| crystal | space group | lab value | method | shear elastic modulus [GPa] | Young's modulus E [GPa] | Poisson ratio (ν) | ρ_calc [g/cc] | bulk modulus B [GPa] | universal elastic anisotropy index |
|---|---|---|---|---|---|---|---|---|---|
| Ga2Se3 | P6122, #178 | Ga2Se3 (Cc): bulk modulus 51 GPa (powder, high-pressure X-ray diffraction); Ga2Se3 (F-43m): Young's modulus 60.5 GPa (Berkovich nanoindentation) | r2SCAN+rVV10 | 22.8 | 57.0 | 0.25 | 5.04 | 36.8 | 0.21 |
| SrZn2GaSi | I4mm, #107 | - | r2SCAN meta-GGA | 52.1 | 124 | 0.19 | 5.40 | 66.8 | 0.11 |
| Y9In3C2 | P-3m1, #164 | - | r2SCAN meta-GGA | 51.8 | 123 | 0.19 | 5.47 | 66.5 | 0.04 |
| Ca6RuO8 | Fm-3m, #225 | - | r2SCAN meta-GGA | 70.8 | 176 | 0.24 | 3.72 | 113 | 0.08 |